DFT results

manganese monosulfide (No. 166) | DFT-LDA | calculated Eg 0.31 eV
γ′-trinickel aluminide (No. 221) | AM05 | calculated Eg 0.00 eV; vs measured: band gap = 0 eV (Cu3Au type, a metal, no gap)
polar orthorhombic zirconium oxide | DFT-LDA | calculated Eg 3.80 eV; vs measured: ZrO2 (P21/c): band gap = 5.5 eV
ZrSi5C6 (No. 156), on the lattice of TiSi5C6 | r2SCAN meta-GGA | calculated Eg 1.25 eV
Bi3Sr2K5 (No. 139), on the lattice of Rb5Sr2Bi3 | HSE06 hybrid DFT | calculated Eg 0.25 eV
LiCuI2 (Pmn21) | HSEsol | calculated Eg 3.38 eV
HfZrO4 (P-4m2) | HSEsol | calculated Eg 5.84 eV
WMo3Se8 (P-6m2), +1.5% biaxial strain in the (0001) plane, other dimensions held | r2SCAN meta-GGA | calculated Eg 0.94 eV
InSbS4 (No. 65) | r2SCAN meta-GGA | calculated Eg 0.00 eV
Al2GaScO6 (No. 146), +0.5% uniaxial strain along [0001] | DFT (PBEsol) | calculated Eg 4.64 eV
trilithium nitride (No. 191), +1% biaxial strain in the (0001) plane | GW (G0W0@PBEsol) | calculated Eg 1.82 eV; vs measured: unstrained Li3N (P6/mmm): band gap = 2.2 eV (300 K)
calcium titanium oxide (No. 221), on the lattice of SrTiO3 | GW (G0W0@PBE) | calculated Eg 3.16 eV; vs measured: unstrained CaTiO3 (perovskite): band gap = 3.5 eV (approximate value)
Al3P2As (No. 156), -2.4% biaxial strain in the (0001) plane | PW91 | calculated Eg 1.12 eV
AlBN2 (No. 187) | DFT-LDA | calculated Eg 2.29 eV
NiCoRuSi6 (No. 107), at 1.5 GPa | rVV10 | calculated Eg 0.00 eV
Ti2CO (R-3m), +1% biaxial strain in the (11-20) plane | DFT (PBEsol) | calculated Eg 0.00 eV